Calculated properties

Compound & Space group & System & measured & Method & Remark & Top optical phonon [cm⁻¹] \\
\hline
gray tin (tin) & - & - & Sn (alpha-Sn, diamond structure, Fd-3m): highest zone-centre phonon 197 cm⁻¹ (film, Raman spectroscopy) & RPBE & without LO-TO splitting & 170 \\
BiInSTe2 & - & isolated sheet & - & PET-OMAD-S (machine-learned potential) & without LO-TO splitting & 221 \\
Al2O6SnSr & P4/mmm & - & - & MACE-MPA-0 (machine-learned potential) & without LO-TO splitting & 710 \\
rock-salt HfN & Fm-3m & on the lattice of HfC & - & MACE-MPA-0 (machine-learned potential) & without LO-TO splitting & 340 \\
HgZn3S4 & P-4m2 & +2.4% biaxial strain in the (001) plane, other dimensions held & - & Stillinger-Weber (force field) & without LO-TO splitting & 436 \\
bismuth scandate (BiScO3) & I4/mcm & - & - & DFT-PBE & without LO-TO splitting & 712 \\
hexagonal mercuric oxide & - & +1.5% (0001) biaxial strain & - & DFT (LDA) & without LO-TO splitting & 561 \\
Al2LaO6Y & P-3m1 & - & - & DFT-PBE & without LO-TO splitting & 855 \\